First-principles data

## rhombohedral HoSbTe3 (R-3m)
HSE06 results
remark: 4f levels left out
computed band gap: 1.11 eV

## cubic Sr2Ge (Fm-3m), non-spin-polarized
B3LYP results
computed band gap: 1.30 eV

## TlSc31O32(O2)16 (Cm)
r²SCAN results
computed band gap: 3.24 eV

## rhombohedral Ca2Pt3O8 (R-3m)
HSE06 results
computed band gap: 2.91 eV

## monoclinic Sc7In8HfSe16 (C2/m)
HSEsol results
computed band gap: 0.00 eV

## hexagonal Nb12Al3C8 (P6_3/mcm)
r²SCAN results
computed band gap: 0.00 eV

## langasite-type Sr3Ga3TaSi2O14
HSE06 results
computed band gap: 5.84 eV

## tetragonal La2Rh4P3 (I-4m2)
r²SCAN results
computed band gap: 0.00 eV

## tetragonal PbMgGa2N4 (I-42m)
r²SCAN results
computed band gap: 0.87 eV

## CuPt3(SO4)4 (P-1)
HSE06 results
computed band gap: 2.39 eV

## orthorhombic CsLaCdTe3 (Cmcm)
an optimally tuned hybrid with spin-orbit coupling results
computed band gap: 2.68 eV

## orthorhombic Sr3PtSb2 (Pnma)
HSE06 results
computed band gap: 0.37 eV

## tetragonal Ag2CuPS4 (I-4)
HSE06 results
computed band gap: 2.34 eV

## hexagonal K5AuP2 (P6_3/mmc)
r²SCAN+rVV10 results
computed band gap: 0.86 eV

## tetragonal CdZn4Se5 (I-4)
r²SCAN+rVV10 results
computed band gap: 1.63 eV
lab value: Cd0.2Zn0.8Se (alloy, zincblende, F-43m): band gap = 2.37 eV (film, 300 K, spectroscopic ellipsometry)

## tetragonal Tm4RuCd3 (P4/mmm)
r²SCAN results
remark: 4f levels left out
computed band gap: 0.00 eV

## monoclinic NaInSi2O6 (C2/c)
HSE06 results
computed band gap: 5.58 eV

## AgRhS2 (P21/m)
DD-r²SCANH with spin-orbit coupling results
computed band gap: 1.42 eV

## orthorhombic Bi2MoO6 (Cmce)
G0W0 with spin-orbit coupling results
computed band gap: 1.07 eV
lab value: Bi2MoO6 (orthorhombic Aurivillius, Pca21): optical gap = 2.7 eV (approximate)

## monoclinic ErTa3O9 (P2_1/m)
HSE06 results
remark: 4f levels left out
computed band gap: 4.10 eV

## monoclinic MgTeO4 (P2/c)
HSE06 results
computed band gap: 3.69 eV

## triclinic Sr16LaSc7W8O48 (P-1)
r²SCAN+U results
computed band gap: 1.00 eV

## Dy3NTe3 (P21/c)
HSE06 results
remark: 4f levels left out
computed band gap: 1.74 eV

## monoclinic PtBe16Sn8Ge7As32 (P2)
HSE06 results
computed band gap: 0.00 eV

## Y2FeCrO6 (P21/c)
HSE06 results
computed band gap: 3.04 eV

## GeMoO2 (R-3m)
HSE06 results
computed band gap: 0.00 eV

## monoclinic Ag2InGaO4 (C2/m)
DD-r²SCANH with spin-orbit coupling results
computed band gap: 2.26 eV

## tetragonal TlGaTe2 (I4/mcm)
G0W0 with spin-orbit coupling results
computed band gap: 1.06 eV
lab value: band gap = 0.84 eV (thermal gap from electrical transport)

## rhombohedral Na3SmCl6 (R3)
HSE06 results
remark: 4f levels left out
computed band gap: 6.59 eV

## tetragonal CdAl4As4Se (I-4)
HSE06+D3 results
computed band gap: 2.33 eV

## Ba3Ga3NbSi2O14 (P321)
HSE06 results
computed band gap: 5.20 eV

## Ag2CdSnSeS3 (Pc)
HSE06 results
computed band gap: 1.50 eV